First-principles data

Task: estimate the DFT (r2SCAN) result for NiAs-type BaO (P63/mmc) (-2% biaxial strain in the (10-10) plane) (remark: without LO-TO splitting).
Answer: ω$_{max}$(Γ) 445 cm^-1
As measured, unstrained BaO (Fm-3m) has a highest zone-centre phonon of 146 cm⁻¹ (infrared TO mode).

Q: What does DFT (PBEsol) give for SiPtO4 (P2/m)?
A: The bulk modulus is 271 GPa.

Task: estimate the DFT (r2SCAN) result for AsCrOSi (P4/nmm, No. 129).
Answer: frequency of the lowest Γ-point optical mode (negative values denote imaginary frequencies) 30.82 cm^-1

Task: estimate the SevenNet-l3i5 (machine-learned potential) result for Al$_{4}$Rh (R-3m, No. 166).
Answer: V/N 15.9 Å³/atom

Task: estimate the optPBE-vdW result for CsI$_{8}$Rb$_{3}$ (Cm, No. 8) (remark: doubtful).
Answer: hole conductivity effective mass (directional harmonic mean) 0.359 m₀

Q: What does HSEsol give for AuBaSn (P6$_{3}$/mmc, No. 194)?
A: The bulk modulus is 48 GPa.

Task: estimate the DFT-LDA result for Cd3SSeTe (Cm) (remark: doubtful: it includes the strain energy of another functional's geometry).
Answer: ΔH$_{f}$ -0.48 eV atom⁻¹

Task: estimate the DFT (PBEsol) result for Rb2K2CdP2 (R-3m) (remark: doubtful).
Answer: static ε$_{r}$ 8.9

Q: What does RS-DDH give for AgCuGa2O4 (P-6m2) (at 3 GPa)?
A: The theoretical bandgap is 2.02 eV.

Task: estimate the DFT (PBEsol) result for C$_{3}$GeSi$_{2}$ (Cm, No. 8) (biaxially strained by +2% in the (001) plane, cell otherwise fixed).
Answer: theoretical bandgap 0.44 eV

Q: What does hybrid DFT (HSE06) give for Mo$_{3}$Nb$_{2}$ (C2/m, No. 12)?
A: The ΔH$_{f}$ is -0.10 eV atom⁻¹.

Q: What does r2SCAN+D3(BJ) give for Al$_{2}$Mg$_{2}$S$_{2}$Se$_{3}$ (P-3m1, No. 164) (under uniaxial strain of -1.5% in the [1-100] direction)?
A: The E$_{strained}$ − E$_{unstrained}$ is 1.483 meV per atom and the uniaxial normal stress (compression negative) is -1.458 GPa.

Task: estimate the DFT (PBEsol) result for C$_{4}$Hf$_{3}$Zr (Pmmm, No. 47).
Answer: dimensionless electron–phonon coupling λ$_{el}$-ph 0.178 and mean free path l$_{e}$ of conduction electrons at 300 K 22.62 nm

Q: What does DFT (r2SCAN) give for FeMnNb$_{4}$Ta$_{4}$ (Cmmm, No. 65) (+2.4% strain along [010], no Poisson relaxation) (remark: without LO-TO splitting)?
A: The ω$_{max}$(Γ) is 254 cm^-1.

Q: What does DFT (PBEsol) give for rock-salt LaO (Fm-3m) (+1.5% biaxial strain in the (001) plane)?
A: The e-ph resistivity at 300 K (I ∥ ab) is 17.09 uOhm cm, the phonon contribution to the c-axis resistivity at 300 K is 16.28 uOhm cm, the dimensionless electron–phonon coupling λ$_{el}$-ph is 0.606 and the mean free path l$_{e}$ of conduction electrons at 300 K is 5.553 nm.
Experimentally, unstrained LaO (Fm-3m) has an electron–phonon coupling constant of 0.68 (polycrystal, by McMillan's formula, McMillan equation). Experimentally, unstrained LaO (NaCl type, Fm-3m) has a resistivity of 270 μΩ cm (300 K).

Q: What does GW (G0W0 from HSE06) give for Be$_{2}$MgS$_{4}$Zn (P-42m, No. 111) (+1% biaxial strain parallel to (001))?
A: The theoretical bandgap is 4.97 eV.

Q: What does hybrid DFT (HSE06) give for CTi$_{3}$ (R-3c, No. 167)?
A: The N(E) within ~0.2 eV of E$_{F}$ is 0.375 states/eV per atom.

Q: What does DFT (r2SCAN) give for Al$_{3}$Ga$_{5}$Sb$_{8}$ (R3m, No. 160)?
A: The V/N is 29.1 Å³/atom.

Q: What does DFT (PBEsol) give for AgCd$_{2}$InS$_{4}$ (I-42m, No. 121) (under 1.5 GPa)?
A: The theoretical E$_{g}$^dir is 0.612 eV.

Q: What does DFT (PBEsol) give for Au$_{3}$C$_{6}$K$_{2}$Na (C2/m, No. 12)?
A: The bulk modulus is 41 GPa.

Q: What does DFT (r2SCAN) give for Cu$_{3}$S$_{4}$Sb (P-43m, No. 215) (+2.4% strain along [111], no Poisson relaxation)?
A: The mean distance to the closest neighbouring atom is 2.322 Å, the minimum distance from Cu to its nearest neighbors is 2.297 Å and the maximum first-shell bond length around copper is 2.311 Å.

Q: What does DFT (PBEsol) give for Cs$_{3}$PS$_{3}$ (R3m, No. 160)?
A: The frequency of the lowest Γ-point optical mode (negative values denote imaginary frequencies) is 41.99 cm^-1, the orientationally averaged electronic relative permittivity ε$_{r}$,∞ is 4.188, the direction-averaged n(0) is 2.046 and the refractive index difference n$_{e}$ − n$_{o}$ is -0.082.

Q: What does HSEsol give for WC-type NbN (P-6m2)?
A: The frequency of the lowest Γ-point optical mode (negative values denote imaginary frequencies) is 562.7 cm^-1.

Task: estimate the r2SCAN+D3(BJ) result for AsBiTe (C2/m, No. 12) (under 1 GPa).
Answer: V/N 30.6 Å³/atom

Q: What does hybrid DFT (HSE06) give for MoSi$_{2}$Ti$_{3}$ (Cmmm, No. 65)?
A: The frequency of the lowest Γ-point optical mode (negative values denote imaginary frequencies) is 181.0 cm^-1.

Task: estimate the hybrid DFT (HSE06) result for Ruddlesden-Popper F$_{7}$K$_{3}$Zn$_{2}$ (+2.4% biaxial strain parallel to (100)).
Answer: theoretical bandgap 6.46 eV

Q: What does DFT (r2SCAN) give for CuPt$_{3}$ (I4/mmm, No. 139) (remark: without LO-TO splitting)?
A: The ω$_{max}$(Γ) is 200 cm^-1.

Task: estimate the MVS result for InK$_{2}$LuO$_{4}$ (P2/m, No. 10).
Answer: theoretical E$_{g}$^dir 3.473 eV

Task: estimate the DFT (PBEsol) result for GeLiP (R3m, No. 160) (remark: without LO-TO splitting).
Answer: ω$_{max}$(Γ) 493 cm^-1

Task: estimate the DFT (r2SCAN) result for NiCu2Al (I4/mmm).
Answer: N(E) within ~0.2 eV of E$_{F}$ 0.402 states/eV per atom, average band velocity magnitude at E$_{F}$ 7.388 10⁵ m/s, direction-averaged Drude plasma frequency 7.330 eV, in-plane Drude plasma frequency 7.332 eV, Drude ħω_p (c-axis component) 7.326 eV and ρ$_{0λ}$ averaged over transport directions 7.123 10⁻¹⁶ Ω m²

Q: What does DFT (PBEsol) give for V (Fd-3m)?
A: The N(E) within ~0.2 eV of E$_{F}$ is 1.418 states/eV per atom, the direction-averaged Drude plasma frequency is 3.793 eV and the ρ$_{0λ}$ averaged over transport directions is 9.129 10⁻¹⁶ Ω m².
Experimentally, V (Im-3m) has a plasma energy of 5.29 eV (from infrared Drude fit, optical).

Q: What does DFT (r2SCAN) give for CGe$_{3}$Si$_{2}$ (I-4m2, No. 119)?
A: The ΔH$_{f}$ is 0.38 eV atom⁻¹.